First-principles data

Crystal  Space group  System  experimental value  Functional  Remark  Result
La₃As₂Te  Immm  -  -  SevenNet-0 (machine-learned potential)  -  G_VRH 25.36 GPa; modulus of elasticity (Hill average) 66.86 GPa; ν_VRH 0.318; longitudinal wave speed cL in a polycrystal 3.917 km/s; vt (polycrystal) 2.024 km/s; Debye temperature from elastic constants 214.7 K
BaSrZnN₂  I4mm  -  -  PBE0  -  calculated minimum direct band gap 2.236 eV
VNb₂  I4/mmm  -  -  PET-OMAD-S (machine-learned potential)  -  G_VRH 14.97 GPa; modulus of elasticity (Hill average) 43.47 GPa; stiffness matrix element C11 207.1 GPa; stiffness matrix element C12 123.7 GPa; stiffness matrix element C13 119.7 GPa; stiffness matrix element C33 210.6 GPa
PbSiS₄  I4̄  -  -  LDA  doubtful: it relaxed to a cell whose proportions differ from the given one's by over 8%  stiffness matrix element C13 25.63 GPa; stiffness matrix element C33 43.89 GPa; stiffness matrix element C44 22.53 GPa; ν_VRH 0.268; longitudinal wave speed cL in a polycrystal 3.026 km/s; vt (polycrystal) 1.702 km/s
WMoSe4  Cm  at 2 GPa  -  HSE06+D3  without LO-TO splitting  top zone-centre optical mode 361 cm⁻¹
ordered CdSiP₁.₅Sb₀.₅  C2  -  -  r²SCAN  without LO-TO splitting  top zone-centre optical mode 465 cm⁻¹
B2 iron monosilicide  -  biaxially strained by +2% in the (001) plane  -  HISS  -  average volume per atom 10.0 Å3/atom
ordered NbRhSb₀.₂₅As₀.₇₅  P4̄3m  -  -  optB88-vdW  -  average volume per atom 18.6 Å3/atom
Ge₅Si  P3m1  uniaxially strained by -0.8% along [0001]  -  HSE  -  calculated minimum direct band gap 1.058 eV
bismuth selenide bromide (BiSeBr)  P6₃mc  under biaxial strain of +2.25% in the (0001) plane, other dimensions fixed  BiSeBr (Pnma): highest zone-centre phonon 180 cm⁻¹ (film, Raman)  r2SCAN+D3(BJ)  without LO-TO splitting  top zone-centre optical mode 181 cm⁻¹
CsLiNiF₆  P312  -  -  r²SCAN  doubtful  harmonic average of the effective mass of holes over crystal directions 7.482 m0
MgIrNiGa  I4̄m2  -  -  GGA-PBEsol  -  average volume per atom 13.3 Å3/atom
In₄BAs₂PSb₂  Cm  biaxially strained by -1.6% in the (001) plane  -  r2SCAN+D3(BJ)-ATM  -  average volume per atom 26.0 Å3/atom
Sr₂AgCd  Amm2  -  -  HSE  -  vt (polycrystal) 1.424 km/s; Debye temperature from elastic constants 145.5 K
ordered Cd₀.₆Zn₀.₄Te  I4̄m2  -  Cd0.6Zn0.4Te (alloy, F-43m): band gap 1.84 eV (film, 4.5 K, exciton photoluminescence plus binding energy)  DD-RSH-CAM  -  calculated Eg 1.99 eV
HfNbNi  Ima2  -  -  SevenNet-0 (machine-learned potential)  -  formation energy from the elements -0.27 eV/atom
Sr2AlNbO6  I4/m  -2.4% uniaxial strain along [110]  -  BEEF-vdW  doubtful  average volume per atom 12.1 Å3/atom
rhombohedral elemental antimony  -  applied [11̄00]–[0001] shear of +3.38%  unstrained Sb (amorphous): band gap 0.1 eV  GGA-PBEsol  -  calculated Eg 0.00 eV
AuC2N3  Cmcm  -  -  r2SCAN+D3(BJ)  -  average volume per atom 13.6 Å3/atom
BSF  Amm2  -  -  HSE06+D3  without LO-TO splitting  top zone-centre optical mode 1366 cm⁻¹
coesite (silicon(IV) oxide)  -  biaxially strained by +1.2% in the (100) plane  unstrained SiO2 (P42/mnm): optical gap 8.75 eV (single crystal, 290 K, optical absorption threshold)  LMBJ  -  calculated minimum direct band gap 8.408 eV
FeCoNi₃  Cm  -  -  r2SCAN+rVV10  -  average volume per atom 10.7 Å3/atom
cinnabar-type mercury monoxide  -  -  -  r2SCAN+D3(BJ)  without LO-TO splitting  top zone-centre optical mode 592 cm⁻¹
LiScAlBiO₆  R3  -  -  r2SCAN+D3(BJ)  -  formation energy from the elements -2.42 eV/atom